UMn2Ge2 (I4/mmm): calculated and measured properties

Lattice constant a. Calculations give 3.857 Å with DFT-PBEsol. Measurements give 3.989 Å (diffraction).

Lattice constant c. Calculations give 10.63 Å with DFT-PBEsol. Experiment gives 10.809 Å (ThCr2Si2 type) and 10.76 Å (diffraction).

Net moment. Calculations give 0.96 μB/atom with DFT (LDA), 2.251 μB/atom with HISS, 0.264 μB/atom with DFT-PBE, 1.139 μB/atom with AM05, 1.149 μB/atom with DFT-PBEsol, 1.981 μB/atom with hybrid DFT (HSE06), 1.221 μB/atom with MS0 and 0 μB/atom with DFT (r2SCAN). In the lab it is 1.23 μB (saturation moment per atom, single crystal, pulsed-field magnetisation along the easy c axis).